Calculated properties

We ran PW91 on Sr<sub>2</sub>N [R-3m] (under uniaxial strain of +0.8% in the [0001] direction) and found that its average volume per atom is 30.1 Å³ per atom.
We ran PBEsol on TiSnPb<sub>2</sub>O<sub>6</sub> [P4mm] (+2.4% axial strain along [110] at fixed cross-section) and found that its calculated band gap is 1.89 eV.
When 2H-InCuO<sub>2</sub> [P6<sub>3</sub>/mmc] is calculated with rVV10, the calculated band gap is 0.20 eV.
When B<sub>2</sub>CS [R3m] (at a pressure of 3 GPa) is calculated with PBEsol, the lattice constant a is 2.883 Å, the mass per unit volume is 3.117 g/cm^3, the mean distance to the closest neighbouring atom is 1.679 Å, the minimum distance from S to its nearest neighbors is 1.887 Å, the longest center-to-vertex distance in the S coordination polyhedron is 1.887 Å and the relative volume variation is -2.049 %.
We ran PBE on Hg [C2/m] and found that its energy relative to the P6/mmm phase is 2.98 meV per atom.
When Co<sub>3</sub>Ti<sub>4</sub>NaO<sub>12</sub> [Immm] is calculated with PBE+U, the lattice constant a is 7.371 Å, the b is 7.450 Å and the cell length c is 7.563 Å.
We ran PBE+D3(BJ) on CuSe [P4/nmm] (under uniaxial strain of -0.75% in the [100] direction) and found that its DOS near E<sub>F</sub> (about ±0.2 eV) is 0.677 states/eV per atom, its Fermi-surface average of v<sub>F</sub> is 4.762 10⁵ m/s, its energy relative to the unstrained structure is 0.257 meV per atom and its longitudinal stress in uniaxial tension (+) or compression (−) is -0.472 GPa.
We ran PBEsol on SiC3 [P-4m2] (+3% biaxial strain in the (001) plane) and found that its total (electronic + ionic) dielectric constant is 8.8.
We ran PBE on Hf<sub>3</sub>LaSrLiO<sub>9</sub> [P3m1] and found that its hole conductivity effective mass (directional harmonic mean) is 1.579 m_e.
When Nb<sub>3</sub>Ta<sub>2</sub>ZrN<sub>6</sub> [C2/m] is calculated with PBE, the calculated band gap is 0.00 eV.
We ran LDA on SiSSe [P3m1] and found that its elastic constant C<sub>13</sub> is 11.19 GPa, its elastic constant C<sub>33</sub> is 37.01 GPa, its elastic constant C<sub>44</sub> is 12.60 GPa and its Poisson's ratio (Voigt–Reuss–Hill average) is 0.215.
We ran r²SCAN on HfTiVN3 [P-3m1] (P-3m1 order with 0% unlike pairs) and found that its mass per unit volume is 8.893 g/cm^3, its mean distance to the closest neighbouring atom is 2.133 Å, its lattice constant a is 3.059 Å and its cell length c is 14.72 Å.
We ran PBE on Al<sub>2</sub>CuCo [Cmme] (under biaxial strain of +3% in the (001) plane) and found that its average volume per atom is 13.1 Å³ per atom.
We ran PBEsol on RuPbO<sub>3</sub> [Pm-3m] (at a pressure of 5 GPa) and found that its net magnetization is 0.21 μ_B/atom.
We ran r²SCAN on AlCuIr [F-43m] and found that its average volume per atom is 15.0 Å³ per atom.
We ran PBE on ZnGeO<sub>3</sub> [Cm] and found that its mass per unit volume is 5.404 g/cm^3, its mean distance to the closest neighbouring atom is 1.851 Å, its lattice constant a is 12.69 Å, its b is 3.011 Å, its cell length c is 6.180 Å and its ∠(a, c) of the conventional cell is 104.6 degrees.
In the lab, unstrained Al2Th (AlB2 type, P6/mmm) shows a = 4.393, c = 4.164 Å (X-ray powder diffraction). In the lab, unstrained Al2Th (P6/mmm) shows a density of 6.822 g/cm³ (X-ray density). We ran r²SCAN on AlB2-type Al<sub>2</sub>Th (under uniaxial strain of +2.4% in the [0001] direction) and found that its lattice constant a is 4.377 Å, its cell length c is 4.291 Å, its mass per unit volume is 6.670 g/cm^3, its mean distance to the closest neighbouring atom is 2.790 Å, its minimum distance from Al to its nearest neighbors is 2.527 Å and its longest center-to-vertex distance in the Al coordination polyhedron is 2.527 Å.
When PtSi [F-43m] is calculated with PBE, the DOS near E<sub>F</sub> (about ±0.2 eV) is 0.412 states/eV per atom, the Fermi-surface average of v<sub>F</sub> is 9.462 10⁵ m/s, the Hill shear modulus is 3.13 GPa, the Young's modulus (Voigt–Reuss–Hill average) is 9.31 GPa and the energy relative to the Pnma phase is 262.2 meV per atom.
We ran PBEsol on LaSr<sub>3</sub>Si<sub>8</sub> [R32] and found that its DOS near E<sub>F</sub> (about ±0.4 eV) is 0.369 states/eV per atom.
We ran PBE on VMo<sub>2</sub>WSe<sub>8</sub> [P-6m2] (under biaxial strain of +1% in the (0001) plane) and found that its calculated band gap is 0.00 eV.
We ran GLLB-SC on Al<sub>3</sub>B<sub>5</sub>N<sub>8</sub> [Cm] and found that its hole conductivity effective mass (directional harmonic mean) is 0.745 m_e.
We ran PBEsol on a sheet of NbS2 (+1.5% biaxial strain in its plane) (remark: without LO-TO splitting) and found that its ω<sub>max</sub>(Γ) is 376 cm⁻¹.
When Ni<sub>8</sub>Y<sub>3</sub>B<sub>6</sub> [Fmmm] is calculated with PBE, the average volume per atom is 11.2 Å³ per atom.
As measured, AgNO2 (Imm2) has a volume of 14.10 Å³/atom (diffraction). We ran optB88-vdW on AgNO2 [Imm2] and found that its average volume per atom is 13.4 Å³ per atom.
We ran rev-vdW-DF2 on PbInS [R-3m] (at a pressure of 2 GPa) and found that its lattice constant a is 3.689 Å, its cell length c is 42.06 Å, its mass per unit volume is 7.116 g/cm^3, its mean distance to the closest neighbouring atom is 2.668 Å, its minimum distance from Pb to its nearest neighbors is 2.995 Å and its longest center-to-vertex distance in the Pb coordination polyhedron is 2.995 Å.
When NbInCs<sub>4</sub>Br<sub>12</sub> [R-3m] (+1.6% axial strain along [11-20] at fixed cross-section) is calculated with PBE, the mean distance to the closest neighbouring atom is 2.864 Å, the minimum distance from Br to its nearest neighbors is 2.546 Å and the longest center-to-vertex distance in the Br coordination polyhedron is 2.737 Å.
We ran r²SCAN on Ge<sub>4</sub>Si<sub>3</sub>C [P3m1] and found that its average volume per atom is 18.9 Å³ per atom.
When Ge4SSe7 [C2] (+1.5% biaxial strain in the (010) plane) is calculated with PBE (remark: doubtful), the hole conductivity effective mass (directional harmonic mean) is 0.550 m_e.
We ran RPBE on WVC [Pmn2<sub>1</sub>] (under uniaxial strain of -0.8% in the [100] direction) and found that its DOS near E<sub>F</sub> (about ±0.2 eV) is 0.539 states/eV per atom.
Measurements on WO3 (yellow, P21/c) find a formation enthalpy of -840 kJ/mol (298 K). We ran rSCAN on alpha-WO<sub>3</sub> [P4/ncc] (remark: doubtful: it includes the strain energy of another functional's geometry) and found that its formation enthalpy is -2.32 eV/atom.
When Ti<sub>2</sub>WNbO<sub>8</sub> [P2/m] is calculated with PBE, the average volume per atom is 11.2 Å³ per atom.
When Ga<sub>2</sub>NbSc [P4/mmm] is calculated with PET-OMat-S (machine-learned potential), the formation enthalpy is -0.40 eV/atom.